Calculated properties

| Formula | Symmetry | Case | experimental value | Theory | Remark | Calculated band gap [eV] |
|---|---|---|---|---|---|---|
| tetragonal W-Rh-Co compound W$_{2}$RhCo | I4/mmm | - | - | hybrid DFT (HSE06) | - | 0.00 |
| V3Se | Pm-3n | on the lattice of Nb3Se | - | WC | - | 0.00 |
| cubic rubidium silver aluminum chloride (Rb$_{2}$AgAlCl$_{6}$) | Fm$\bar{3}$m | - | - | hybrid DFT (HSE06) | - | 3.73 |
| cubic potassium niobium sulfide (K$_{3}$NbS$_{4}$) | I$\bar{4}$3m | - | - | MGGAC | - | 2.84 |
| Rb2BeO2 | I4/mmm | - | - | DFT-PBEsol | - | 2.65 |
| cubic cesium silver aluminum chloride (Cs$_{2}$AgAlCl$_{6}$) | Fm$\bar{3}$m | - | - | DFT (r2SCAN) | - | 2.89 |
| CaBi2O6 | P-31m | - | - | DFT (r2SCAN) | - | 1.53 |
| orthorhombic Al$_{2}$GaAgIr$_{2}$Ti$_{3}$ | Amm2 | - | - | hybrid DFT (HSE06) | - | 0.00 |
| trigonal WVSe$_{2}$Te$_{2}$ | P3m1 | - | - | LDA+SOC | - | 0.00 |
| Cd3Hg2SeTe4 | R3m | -2.4% biaxial strain in the (10-10) plane | - | DFT (r2SCAN) | - | 0.20 |
| monoclinic CdCu$_{2}$SiO$_{4}$ | C2/m | lattice fixed to that of Cu$_{2}$ZnSiO$_{4}$ | - | PBE0 | - | 3.22 |
| OsOCl2 | Immm | - | - | r2SCAN+rVV10 | - | 0.00 |
| rhombohedral cesium strontium fluoride | R$\bar{3}$c | - | - | hybrid DFT (HSE06) | - | 8.48 |
| orthorhombic nitrogen | Immm | P = 3 GPa | N2 (Pa-3): optical gap 8.5 eV (film, 6 K, VUV absorption) | PBE0 | - | 9.36 |
| tetragonal barium strontium hafnium oxide (BaSr$_{3}$Hf$_{4}$O$_{12}$) | P4/mmm | - | - | MVS | - | 4.53 |
| monoclinic Pb$_{2}$CaSrTeS$_{3}$ | Pm | lattice fixed to that of SrCaSn$_{2}$TeS$_{3}$ | - | hybrid DFT (HSE06) | - | 2.24 |
| AgInSTe | I212121 | - | - | GW (G0W0@HSE06) | - | 1.33 |
| MgSiO3 | Ibam | +1.12% shear strain between [001] and [010] | unstrained MgSiO3 (enstatite, Pbca): band gap 8.8 eV (300 K, normal-incidence specular reflectance) | hybrid DFT (HSE06) | - | 6.14 |
| monoclinic scandium sulfide (Sc$_{3}$S$_{4}$) | C2/m | - | - | HSE12s | - | 0.00 |
| cubic Cu-Au-Sn compound CuAuSn | F$\bar{4}$3m | lattice fixed to that of CuInSn | - | r2SCAN-L | - | 0.00 |
| trigonal ordered Sn$_{3.5}$Ge$_{1.5}$Pb | P3m1 | - | - | hybrid DFT (HSE06) | - | 0.00 |
| Zn2Cd4SeTe5 | P3m1 | +3% biaxial strain in the (0001) plane, other dimensions held | - | r2SCAN50 | - | 3.50 |
| monoclinic molybdenum diarsenide | C2/m | uniaxially strained by +3% along [001] | unstrained MoAs2 (C2/m): band gap 0 eV (a metal, no gap) | MGGAC | - | 0.00 |
| cubic Cd$_{3}$GeN | Pm$\bar{3}$m | - | - | HSEsol | - | 0.00 |
| NaCuHgSnSe4 | I-4 | -2.4% biaxial strain in the (110) plane | - | hybrid DFT (HSE06) | - | 0.98 |
| monoclinic Ba-Cu compound Ba$_{2}$Cu | C2/m | - | - | HSEsol+SOC | - | 0.00 |
| monoclinic Sn$_{5}$GeAs$_{6}$ | Cm | - | - | MS1 | - | 0.27 |
| rhombohedral HfTeH$_{2}$ | R3m | - | - | hybrid DFT (HSE06) | - | 0.80 |
| weberite-type TaLa$_{3}$O$_{7}$ | - | uniaxially strained by -1% along [010] | unstrained TaLa3O7 (orthorhombic weberite, Cmcm): band gap 4.6 eV | hybrid DFT (HSE06) | - | 4.98 |
| trigonal barium iron oxide (BaFe$_{2}$O$_{6}$) | P$\bar{3}$1m | - | - | PBEsol+DMFT | not the ground state | 1.31 |
| orthorhombic VSiC$_{2}$ | Pmn2$_{1}$ | - | - | hybrid DFT (HSE06) | - | 0.00 |
| cubic strontium bismuth tantalum oxide (Sr$_{2}$BiTaO$_{6}$) | Fm$\bar{3}$m | - | - | hybrid DFT (HSE06) | - | 3.32 |